First-principles data

DFT-r2SCAN run on V5S8 (C2/m) finished: cell volume per atom = 17.4 Å³/atom
DFT-r2SCAN run on MoHoB4 (Pbam), (211) slab finished: surface energy per unit area = 2.53 J/m2
DFT-HSE06 run on rutile SnO2 (P42/mnm) finished: calculated E_g (direct) = 2.93 eV, density = 6.94 g/cm3, energy above the convex hull of competing phases = -458 meV/atom [measured: band gap 3.7 eV (n-type), density 7 g/cm³ (tetragonal)]
DFT-r2SCAN run on Ni4Rh (I4/mmm) finished: modulus of rigidity = 110 GPa, tensile modulus = 285 GPa
DFT-HSE06 run on ordered Hg0.4Cd0.6Se0.2S0.8 (I-4m2) finished: calculated E_gap = 1.01 eV
r²SCAN+rVV10 run on olivine-type SnCa2S4 finished: calculated E_gap = 2.76 eV [measured: SnCa2S4 (orthorhombic): band gap 2.32 eV]
AFQMC on cohesion (with the RPA's size correction) run on Ca4LiB3N6 (Im-3m) finished: auxiliary-field QMC cohesive energy E_coh = 5.32 eV atom⁻¹, fraction of the cohesive energy due to electron correlation = 34 %
the RPA on formation and cohesion (on r²SCAN's orbitals) run on Sn7Ir5 (I4mm) (remark: from white Sn) finished: random-phase-approximation (RPA) formation energy = -0.367 eV atom⁻¹
DFT-HSE06 run on V3Mn2O8 (C2/m) finished: ΔH_f = -2.42 eV atom⁻¹
r²SCAN+rVV10 run on ordered InSb0.5P0.5 (I-42d) finished: ΔH_f = -0.26 eV atom⁻¹
r²SCAN+rVV10 run on Al3CuP2Se2 (P-4m2) finished: ΔH_f = -0.73 eV atom⁻¹
DFT-HSE06 run on GaBiO4 (P2/c) finished: calculated E_g (direct) = 1.37 eV, calculated band gap in the presence of spin-orbit coupling = 1.36 eV, density = 8.353 g/cm3, energy above the convex hull of competing phases = 114 meV/atom
DFT-r2SCAN run on LiSrGaN2 (C2/m) finished: net magnetic moment μ = 0.00 Bohr magnetons per atom
DFT-HSE06 run on potassium chromium disulfide (R-3m) finished: calculated E_g (direct) = 2.90 eV
r²SCAN+rVV10 run on orthorhombic indium vanadate finished: cell volume per atom = 13.3 Å³/atom [measured: volume 13.53 Å³/atom (diffraction)]
DFT-r2SCAN run on CoFe6Ge (R-3m), (01-15) slab finished: surface energy per unit area = 2.27 J/m2
DFT-r2SCAN run on La3Rh2 (R-3) finished: ΔH_f = -0.68 eV atom⁻¹
DFT-r2SCAN run on In2FeMn (P4/mmm) finished: bulk modulus = 86 GPa
r²SCAN+rVV10 run on In2Cd3S6 (R3) finished: modulus of rigidity = 15 GPa, tensile modulus = 39 GPa
DFT-r2SCAN run on CuNiGe2O6 (P-1) finished: bulk modulus = 115 GPa
DFT-HSE06 run on In2Rb2As2O (C2/m) finished: calculated E_g (direct) = 1.60 eV
DFT-r2SCAN run on CoFeSi (Pnma), (001) slab finished: work function Φ = 4.82 eV
diffusion Monte Carlo on cohesion (with LDA's fixed nodes) run on wurtzite boron phosphide finished: DMC atomization energy per atom = 5.16 eV atom⁻¹ [measured: BP (F-43m): cohesive energy 5.14 eV per atom (with the zero-point energy taken out)]
DFT-r2SCAN run on ZnBeSi2P4 (I-4) finished: modulus of rigidity = 67 GPa, tensile modulus = 164 GPa